Q: What does r2SCAN give for Ge1 Nb1 Pt1 in Pnma?
A: The cell volume per atom is 16 Å³/atom.

Task: estimate the r2SCAN result for silicon sesquioxide (Si2O3) in P-62c.
Answer: cell volume per atom 15 Å³/atom

Q: What does r2SCAN give for La3 Nb3 O14 Sr2 in C2?
A: The cell volume per atom is 15 Å³/atom.

Task: estimate the r2SCAN result for Hf1 O11 Ta2 Zr2 in Pnna.
Answer: cell volume per atom 12 Å³/atom

Q: What does r²SCAN+rVV10 give for arsenic(III) sulfide (As2S3) in P63?
A: The cell volume per atom is 26 Å³/atom.
In experiments on As2S3 (P21/c), the volume is 23.14 Å³/atom (diffraction).

Q: What does r2SCAN give for Na1 S1 Sr1 in P4/nmm?
A: The cell volume per atom is 32 Å³/atom.

Task: estimate the PBEsol result for Be8 Co1 Ga1 in R3m.
Answer: cell volume per atom 9 Å³/atom

Task: estimate the r2SCAN result for Be1 O4 Si1 Zn1 in R3.
Answer: cell volume per atom 10 Å³/atom

Task: estimate the rev-vdW-DF2 result for KSnS2 in P63/mmc.
Answer: cell volume per atom 25 Å³/atom
Experiment gives KSnS2 (R-3m) a volume of 24.89 Å³/atom (diffraction).

Task: estimate the HSE06 result for scandium niobate (ScNbO4) in I41/a.
Answer: cell volume per atom 12 Å³/atom

Q: What does r2SCAN give for BaEr2PtO5 in Pnma?
A: The cell volume per atom is 14 Å³/atom.

Task: estimate the r2SCAN result for Al2 B2 Ge1 O12 Zr2 in C2.
Answer: cell volume per atom 10 Å³/atom

Q: What does r2SCAN give for Ca1 Mg1 O8 Sn3 in P63mc?
A: The cell volume per atom is 13 Å³/atom.

Q: What does r2SCAN give for cadmium germanium nitride (CdGeN2) in Pna21?
A: The cell volume per atom is 13 Å³/atom.

Q: What does HSE06 give for In1 O8 P2 Sc1 in I-4m2?
A: The cell volume per atom is 11 Å³/atom.

Q: What does r²SCAN+rVV10 give for nitrosonium hexafluoroarsenate ((NO)(AsF6)) in Pa-3?
A: The cell volume per atom is 12 Å³/atom.

Task: estimate the r²SCAN+U+rVV10 result for Br1 Cl1 F4 V2 in P2/m.
Answer: cell volume per atom 18 Å³/atom

Q: What does r2SCAN give for B4 Li1 O10 Sc1 Sr2 in P21/c?
A: The cell volume per atom is 11 Å³/atom.
Experimentally, B4 Li1 O10 Sc1 Sr2 (P21/c) has a volume of 11.08 Å³/atom (diffraction).

Q: What does r²SCAN+rVV10 give for Mg1 Ru2 Ta1 in Fm-3m?
A: The cell volume per atom is 15 Å³/atom.

Q: What does r2SCAN give for Au1 Ca3 N1 in R-3c?
A: The cell volume per atom is 22 Å³/atom.
Measurements on Au1 Ca3 N1 (Pm-3m) find a volume of 22.42 Å³/atom (diffraction).

Task: estimate the r²SCAN+U+rVV10 result for rhombohedral copper scandium oxide.
Answer: cell volume per atom 13 Å³/atom
Experimentally, it has a volume of 12.75 Å³/atom (diffraction).

Task: estimate the r2SCAN result for Rh1 Sr2 in I4/m.
Answer: cell volume per atom 32 Å³/atom

Q: What does r2SCAN give for Ca2HgSi in Fm-3m?
A: The cell volume per atom is 25 Å³/atom.

Task: estimate the r²SCAN+U result for perovskite MnVO3 in Pnma.
Answer: cell volume per atom 10 Å³/atom